crystal & symmetry & functional & remark & result & observed \\
\hline
Bi2ZnTiMoO9 & Cm & HSE06 hybrid DFT & - & calculated least direct gap 3.08 eV; calculated band gap with spin-orbit coupling 2.65 eV & - \\
K2BiSbTe4 & R-3m & r²SCAN+rVV10 & - & calculated least direct gap 1.49 eV & - \\
BiScSiO5 & P2_1/c & HSE06 hybrid DFT & - & calculated least direct gap 5.29 eV; calculated band gap with spin-orbit coupling 4.68 eV & - \\
Bi(TeO3)I & P2_1/c & HSE06 hybrid DFT & - & calculated least direct gap 3.38 eV; calculated band gap with spin-orbit coupling 2.84 eV & - \\
MgCd2Se2S & Cmc21 & r²SCAN+rVV10 & - & calculated least direct gap 1.96 eV & - \\
Ag3Pt3O8 & P4_12_12 & r2SCAN meta-GGA & - & calculated least direct gap 0.12 eV & - \\
RaSr2(O2)3 & C2/c & HSE06 hybrid DFT & - & calculated least direct gap 4.59 eV; calculated band gap with spin-orbit coupling 4.61 eV & - \\
Y3BiO7 & P-1 & HSE06 hybrid DFT & - & calculated least direct gap 3.16 eV & - \\
Mg5Te4S & I-4m2 & HSE06 hybrid DFT & - & calculated least direct gap 3.06 eV; calculated band gap with spin-orbit coupling 2.78 eV & - \\
orthorhombic NdBO3 & - & HSE06 hybrid DFT & 4f levels left out & calculated least direct gap 6.39 eV & - \\
NaLi3CdGe2TeSe6 & Cc & HSE06 hybrid DFT & - & calculated least direct gap 2.72 eV; calculated band gap with spin-orbit coupling 2.58 eV & - \\
Pb3S2F2 & I213 & HSE06 hybrid DFT & - & calculated least direct gap 2.75 eV & - \\
RbVN2 & I-42d & HSE06 hybrid DFT & - & calculated least direct gap 1.54 eV & - \\
Cs3ErAs2 & Ia-3 & HSE06 hybrid DFT & 4f levels left out & calculated least direct gap 1.95 eV; calculated band gap with spin-orbit coupling 1.83 eV & - \\
Tl2WO6 & P321 & HSE06 hybrid DFT & - & calculated least direct gap 2.50 eV; calculated band gap with spin-orbit coupling 2.50 eV & - \\
ZnBe2O3 & Imm2 & r²SCAN+rVV10 & - & calculated least direct gap 3.94 eV & - \\
double perovskite Ba2YBiO6 & - & HSE06 hybrid DFT & - & calculated least direct gap 3.97 eV; calculated band gap with spin-orbit coupling 4.01 eV & - \\
ScBO3 & C2/c & HSE06 hybrid DFT & - & calculated least direct gap 6.29 eV; density 3.65 g/cm³; energy above competing phases 19 meV/atom & ScBO3 (calcite type, R-3c): density 3.45 g/cm³ \\
KMgB3O6 & C222_1 & HSE06 hybrid DFT & - & calculated least direct gap 6.15 eV & - \\
ZnNiWO6 & P4_2nm & r²SCAN+U & - & calculated least direct gap 0.62 eV & - \\
B3S3Cl3 & P6_3/m & HSE06 hybrid DFT & - & calculated least direct gap 4.75 eV & - \\
Mg3CdS4 & P-43m & HSE06 hybrid DFT & - & calculated least direct gap 3.77 eV; calculated band gap with spin-orbit coupling 3.74 eV & - \\
Rb8PbSn3Te12 & C2 & HSE06+D3 & - & calculated least direct gap 1.39 eV; density 5.31 g/cm³; energy above competing phases 27 meV/atom & - \\
SiC & Pbca & HSE06 hybrid DFT & - & calculated least direct gap 3.94 eV & SiC (3C, F-43m): smallest direct gap 6.0 eV (298 K) \\
wurtzite GaN & - & HSE06 hybrid DFT & - & calculated least direct gap 3.21 eV; calculated band gap with spin-orbit coupling 3.20 eV; density 6.11 g/cm³; energy above competing phases -554 meV/atom & band gap 3.4 eV (bulk), band gap 3.5 eV (hexagonal, 0 K), density 6.15 g/cm³ (298 K) \\
fluorite-type SnO2 & - & HSE06 hybrid DFT & - & calculated least direct gap 3.34 eV; density 7.79 g/cm³; energy above competing phases 306 meV/atom & SnO2 (P42/mnm): band gap 3.6 eV (300 K, optical); SnO2 (tetragonal, P42/mnm): density 6.85 g/cm³ (298 K) \\
Ba3HfO5 & P4/mmm & r2SCAN meta-GGA & - & calculated least direct gap 3.17 eV & - \\
BaDyCuTe3 & Cmcm & HSE06 hybrid DFT & 4f levels left out & calculated least direct gap 1.44 eV; calculated band gap with spin-orbit coupling 0.91 eV & - \\
ZnW2O6 & Pmn2_1 & r²SCAN+U & - & calculated least direct gap 0.89 eV & - \\
MgTiN2 & Pnma & HSE06 hybrid DFT & - & calculated least direct gap 1.65 eV & - \\
Cu2BeSiSe4 & I-4 & HSE06 hybrid DFT & - & calculated least direct gap 2.44 eV; density 5.02 g/cm³; energy above competing phases -15 meV/atom & - \\
Zn2As2O7 & P2_1/c & HSE06 hybrid DFT & - & calculated least direct gap 4.49 eV; calculated band gap with spin-orbit coupling 4.22 eV & - \\